Computed values

[DFT (PBE)] Cs2PbSnCl6 (P4/mmm): volume = 36.9 Å³/atom
[DFT (PBE)] Hg3Zn5Se8 (P3m1): calculated band gap = 0.00 eV
[r2SCAN meta-GGA] PdCu7In4 (P-3m1), under uniaxial strain of +0.5% in the [11-20] direction: calculated band gap = 0.00 eV
[DFT (PBE)] cubic SbK3 (Fm-3m): volume = 39.2 Å³/atom; vs experiment: volume 38.29 Å³/atom (diffraction)
[DFT (PBEsol)] Al2PSb (P4/mmm): density = 4.336 g/cm³, mean distance to the nearest neighbour = 2.696 Å, lattice constant a = 3.832 Å, lattice constant c = 5.391 Å, mean distance from the Al site to its 6 nearest neighbours = 2.705 Å
[HSE06@PBE] NaLiNb2O6 (R3), strained +1.5% in shear between [0001] and [1-100]: calculated smallest direct gap = 5.090 eV
[DFT (PBEsol)] SrIrCd4 (Pmma), +1.5% biaxial strain in the (001) plane: longest distance from Cd to its first shell of neighbours = 3.558 Å, strain normal to the (001) plane = -1.489 %
[DFT (PBEsol)] Na2Ni2CS (P4mm), -2% biaxial strain in the (001) plane: lattice constant a = 3.482 Å, lattice constant c = 8.320 Å, density = 3.414 g/cm³, mean distance to the nearest neighbour = 2.281 Å, shortest distance from S to its first shell of neighbours = 2.326 Å, longest distance from S to its first shell of neighbours = 2.326 Å